According to r2SCAN, CaCuH3 in Pm-3m has a net spin moment of 0.00 Bohr magnetons per atom.
According to HSE06, ordered ReSe1.5S0.5 in Imm2 has a calculated min. direct gap of 1.55 eV.
At the r2SCAN+rVV10 level, TlFeSe2 in Fdd2 shows an electron density-of-states effective mass of 2.80 m_0, an effective electron mass m_n* in the direction of lowest mass of 2.01 m_0, a largest principal value of the conduction-band effective mass tensor of 2.91 m_0, an energy separation to the next conduction band at the CBM of 0.33 eV, a hole density-of-states effective mass of 1.41 m_0 and a m_h* along the lightest direction of 0.49 m_0.
According to r2SCAN+rVV10, Sr3BiBr3 in Pm-3m has a mass density of 4.44 g/cm^3, an energy above the convex hull of competing phases of 40 meV/atom and a cohesive energy E_c of 3.78 eV atom⁻¹.
According to Boltzmann equation in PET-OMat, on a structure that the potential relaxed and DFT didn't, with Br's mass set to 35.5, SmThN2Br in P3m1 (temperature: 300, mass of: Br, mass: 35.5) has a coherence fraction κ_C/κ_L at room temperature (MLIP, BTE, one element's mass changed) of 1 %, a relative contribution of four-phonon processes to the scattering of heat-carrying modes at room temperature, from the Boltzmann transport equation with a machine-learned potential and one element's atomic mass modified of 10 % and a phonon mean free path at 50% cumulative lattice thermal conductivity at room temperature (BTE, machine-learning potential, one element's mass changed) of 32.7 nm.
According to r2SCAN, LuInGa2O6 in Cm has an electron density-of-states effective mass of 0.30 m_0, an effective electron mass m_n* in the direction of lowest mass of 0.29 m_0, a largest principal value of the conduction-band effective mass tensor of 0.32 m_0, an energy separation to the next conduction band at the CBM of 3.18 eV, a hole density-of-states effective mass of 3.54 m_0 and a m_h* along the lightest direction of 1.25 m_0.
According to r2SCAN, SrGa2SbH2 in Cm has a net spin moment of 0.00 Bohr magnetons per atom.
According to r2SCAN, CaGe2As2 in R-3m has a mass density of 4.94 g/cm^3, an energy above the convex hull of competing phases of 107 meV/atom, a cohesive energy E_c of 3.59 eV atom⁻¹ and a DOS(E_F) of 0.03 per eV per atom.
According to phonons alone in r2SCAN, at 300 K, K2Li5Sb2 in P-3m1 has a mean free path of conduction electrons at room temperature with the r2SCAN meta-GGA of 21.3 nm.
At the vdW-DF-cx level, KBi in P4/mmm shows an E_f of -0.35 eV atom⁻¹.
At the HSE06 level, MgGeN2 in Pmc21 shows a calculated E_gap of 3.42 eV. Measurements on MgGeN2 (Pna21) find a band gap of 4.28 eV (film, optical transmittance).
At the r2SCAN level, MoCuBeB2 in I-4m2 shows a V/N of 8.9 Å³ per atom.